compound & symmetry & case & lab value & method & remark & result \\
\hline
RbTlFeCrVO$_{5}$(PO$_{4}$) & Pnma & - & - & r2SCAN+U & - & formation energy from the elements -2.21 eV per atom \\
InTi$_{4}$N$_{5}$ & R-3m & - & - & r²SCAN & - & formation energy from the elements -1.49 eV per atom \\
Nb$_{3}$MnP$_{4}$ & Pmm2 & - & - & r2SCAN+rVV10 & the magnetic order is undecided & maximum atomic magnetic moment μ$_{max}$ 2.61 μB; magnetisation μ$_{0M}$ 0.19 T; unsigned degree of spin polarisation at E$_{F}$ 65 %; min(E$_{non}$-FM) − E$_{FM}$ 0.0 meV per magnetic atom \\
TaCo$_{6}$Zn & Fm-3m & double counting: fixed, bands: pbesol, kelvin: 600 & - & PBEsol+DMFT at 600 K with a fixed double counting & - & proportion of states on the magnetic ions at the poorer edge of the DMFT band gap, defined as 0 if the gap is absent or set by a broad band 0.00 % \\
MgMo$_{2}$O$_{4}$ & Fd-3m & - & - & r2SCAN+U, by a search for non-collinear orders & - & total magnetization from a noncollinear calculation 0.00 μB per formula unit \\
Rh$_{3}$V$_{2}$O$_{10}$ & P-42$_{1}$m & double counting: following, bands: pbesol, kelvin: 600 & - & PBEsol+DMFT at 600 K, paramagnetic & with its metals' d counts shifted unequally & m*/m$_{band}$ (DMFT) 1.38; DMFT Sommerfeld coefficient C$_{el}$/T per formula unit 19.0 mJ/(mol K²) \\
BiMnO$_{2}$F & Cm & - & - & HSE & - & calculated direct band gap 2.22 eV \\
PtZrIrS$_{5}$ & Pm & - & - & r2SCAN+rVV10 & - & calculated band gap 0.00 eV \\
Rh2NbSn & I4/mmm & - & - & r²SCAN & - & formation energy from the elements -0.50 eV per atom \\
NdFeSi & P4/nmm & - & - & r²SCAN & - & formation energy from the elements -0.49 eV per atom \\
RuO$_{2}$ & I4/m & - & RuO2 (P42/mnm): bulk modulus = 270 GPa (single crystal, high-pressure single-crystal X-ray diffraction) & r²SCAN & - & bulk elastic modulus 125 GPa \\
Ga2RuO6 & Pna21 & - & - & HSE & - & average volume per atom 11.4 A^3/atom \\
Co$_{2}$TiIn & Fm-3m & (100) slab & - & r²SCAN & - & electron work function 4.20 eV \\
Ti$_{3}$MoN$_{5}$ & Cm & - & - & r²SCAN & - & crystallographic density D$_{x}$ 5.56 g/cc; energy of cohesion 6.32 eV per atom; N(E$_{F}$) 0.20 per eV per atom \\
Mg3SiPN5 & P63mc & - & - & r2SCAN+rVV10 & - & magnetic moment 0.00 μB/atom \\
InSbO$_{3}$ & P-43m & - & - & r2SCAN+rVV10 & - & formation energy from the elements -1.60 eV per atom \\
La4Ga2SbP & Amm2 & - & - & SCAN & - & magnetic moment 0.00 μB/atom \\
Hf$_{2}$Nb$_{2}$Mn$_{6}$GaAl & P-3m1 & (11-20) slab & - & r²SCAN & - & surface formation energy 2.08 J m⁻² \\
BiHg$_{3}$Se$_{4}$I & P6$_{3}$mc & - & - & r²SCAN & - & rigidity modulus 11 GPa; Young modulus 27 GPa \\
ZrBe$_{2}$C$_{2}$ & P-3m1 & - & - & r²SCAN & - & bulk elastic modulus 216 GPa \\
Cs2Te & Fm-3m & - & - & r2SCAN+rVV10 & - & magnetic moment 0.00 μB/atom \\
ScInO$_{3}$ & R-3 & - & - & GW (G0W0 from r2SCAN) & - & calculated band gap 5.27 eV \\
TiTa2Fe2GeC3 & P4/mmm & - & - & r²SCAN & - & average volume per atom 11.4 A^3/atom \\
GaAlS$_{3}$ & Pnma & - & - & HSE & - & average volume per atom 21.0 A^3/atom \\
MnF$_{2}$ & Pa-3 & - & - & r2SCAN+U+rVV10 & - & magnetic moment 0.00 μB/atom \\
Ta$_{2}$Bi$_{2}$O & P2$_{1}$ & - & - & r2SCAN+rVV10 & the magnetic order is undecided & magnetic moment 0.01 μB/atom \\
CrHfO5 & C2221 & - & - & r2SCAN+rVV10 & - & average volume per atom 12.5 A^3/atom \\
MgBe10C4N2 & R-3m & - & - & r²SCAN & - & magnetic moment 0.00 μB/atom \\
YBiIn$_{2}$O$_{6}$ & P2$_{1}$/m & - & - & r2SCAN+rVV10 & - & magnetic moment 0.00 μB/atom \\
BaMnCu$_{2}$Ge & P4/nmm & - & - & r²SCAN & - & magnetic moment 0.00 μB/atom \\
Co3MnSe4 & P-3m1 & - & - & r2SCAN+rVV10 & - & average volume per atom 16.3 A^3/atom \\
MnP-type FeP & - & bands: pbesol & - & PBEsol+Gutzwiller & - & DFT+Gutzwiller mass renormalization 1.20; Gutzwiller linear specific-heat coefficient γ per f.u. 6.7 mJ/(mol K²); RMS local magnetic moment along one axis on the most magnetic site (Gutzwiller approximation) 1.58 μB \\